Simulation summary

hexagonal Ni3Sn / DFT (LDA) / volume per atom: 12.1 Å³/atom; vs experimental value: volume 12.89 Å³/atom (diffraction)
2H-tungsten(IV) selenide, sheared by +2.25% between the [1-100] and [11-20] axes / HSE06+D3 / calculated minimum direct band gap: 2.037 eV / ΔE vs. the undeformed cell: 2.758 meV atom⁻¹ / τ_shear: 1.944 GPa; vs experimental value: unstrained WSe2 (P63/mmc): smallest direct gap 1.62 eV (spectroscopic ellipsometry)
AlOSc3 (Pmmm, No. 47), constrained to the Sc3InO lattice / DFT-PBEsol / total EPC strength λ: 0.297 / conduction-electron mean free path at 300 K: 5.692 nm
MgHg2ZnSe4 (R3m) / DFT-HSE06 / calculated minimum direct band gap: 0.940 eV